formula  space group  system  theory  remark  result  measured
CsSbF6(11-20)  R-3  8.2 Å thin film  HSE06@PBE  -  calculated E_g^dir 7.554 eV  -
ordered NbAs1.5P0.5(010)  Cm  10.0 Å thin film  HSE06  -  calculated VBM–CBM gap 0.0 eV  -
Ni2Si  Pnma  -  PBEsol  -  formation energy per atom -0.6 eV per atom  formation enthalpy -132 kJ/mol, or -0.455 eV/atom (anti-PbCl2 type, low-temperature form, 298 K)
PbSn2Sr  P4/mmm  -  WC  -  volume 29 Å³/atom  -
Zr8CN7  C2/m  B_N (site 3 of 4), x_B = 14.3%  optB88-vdW  -  average DOS within approximately ±0.4 eV of the Fermi level 0.292 states/eV per atom  -
PtS2  P-3m1  Pt_i⁰, supercell of 27 atoms, under sulfur-rich conditions  optB88-vdW  doubtful: it includes the strain energy of another functional's geometry  defect formation energy 4.9 eV  -
ordered TaAs0.75P0.25  C2  -  LAK  doubtful: it includes the strain energy of another functional's geometry  formation energy per atom -0.6 eV per atom  -
Rb2KTaO8  I-42m  -  PBEsol  -  formation energy per atom -1.5 eV per atom  -
Ge4Si  C2/m  (001) surface, 5.5 Å film, hydrogen-capped  HSE06@PBE  -  calculated VBM–CBM gap 2.7 eV  bulk Ge0.8Si0.2 (diamond, random alloy, Fd-3m): band gap 0.85 eV (300 K)
AlYSi(100)  Cmcm  4.0 Å thin film  AM05  doubtful: it includes the strain energy of another functional's geometry  surface energy per unit area 1.5 J/m²  -
ordered W0.5Mo0.5Se2  C2/m  atomically thin sheet, 1-layer slab  MACE-MPA-0+D3(BJ) (machine-learned potential)  -  energy of cleavage 0.5 J/m²  -
Ag  -  (0001) slab, ~12 Å thick, outermost Ag replaced by Au  BLYP  doubtful  work function Φ 4.7 eV  -
rock-salt TiN(001)  Fm-3m  16.8 Å thin film  r²SCAN  -  work function Φ 2.7 eV  TiN (Fm-3m): work function 3.74 eV (approximate value)
CdCl2-type NiCl2  R-3m  biaxially strained by -4.5% in the (0001) plane  PBE+D3(BJ)  -  largest local spin magnetic moment μ_spin 1.424 μB  unstrained NiCl2 (R-3m): ordered moment 2.11 μB (for Ni)
CuO  P42/mmc  (101) surface, 7.6 Å film  PBEsol  -  surface energy per unit area 0.8 J/m²  -
C14 Be2Fe  P63/mmc  -  PBEsol  -  length of lattice vector a 4.134 angstrom; c-axis lattice parameter 6.725 angstrom; density ρ 4.930 g/cc; average distance from each atom to its closest neighbor 2.155 angstrom; smallest interatomic separation 2.018 angstrom  a = 4.212, c = 6.853 Å (MgZn2 type (C14), β form), density 4.632 g/cm³ (X-ray density)